rock-salt CeS
functional: TPSS
mean atomic volume: 22.7 Å3/atom
lab value: volume 24.11 Å³/atom (diffraction)